Formula & Symmetry & Case & Functional & Remark & Result & measured \\
\hline
CsI2 (cesium iodide) & C2/m & sheared by +6.75% between the [010] and [100] axes & r2SCAN & - & static relative permittivity 11.3 & - \\
RbKBi2F8 & C2/m & - & HSE06 & - & theoretical direct gap Eg,dir 6.135 eV & - \\
ZrNiGe (zirconium nickel germanide) & Pnma & in the TiNiGe lattice & r2SCAN & - & electronic density of states near the Fermi level (within about 0.4 eV) 0.380 states/eV per atom & - \\
NaMg2InSe3S & Cm & - & PBEsol+SOC & doubtful: it includes the strain energy of another functional's geometry & formation energy referenced to the I-42m phases of NaMg2InSe4 and NaMg2InS4 1.553 meV atom⁻¹ & - \\
WSSe & P-3m1 & -0.8% biaxial strain in the (0001) plane & GW (G0W0 from HSE06) & - & theoretical bandgap 1.45 eV & WSSe (P3m1): optical gap = 1.89 eV (film, 1 layer, 4 K, reflectance contrast and photoluminescence) \\
MnGa4 & Im-3m & -1% biaxial strain in the (111) plane & LDA & - & magnetic moment 0.00 μB/atom & - \\
CdZn3S4 & P-4m2 & - & B3LYP & - & theoretical bandgap 3.15 eV & Cd0.25Zn0.75S (alloy, P63mc): band gap = 3.2 eV (film, optical absorption) \\
Zr2CdC & P63/mmc & - & PBEsol & - & lowest optical-branch frequency at the BZ center (negative for an imaginary mode) 28.45 cm⁻¹; 300 K lattice-scattering resistivity in the basal plane 28.57 μΩ-cm; c-axis electron-phonon resistivity at 300 K 144.2 μΩ-cm; electron-phonon coupling constant λ 0.570; electron mean free path at 300 K 4.388 nm & - \\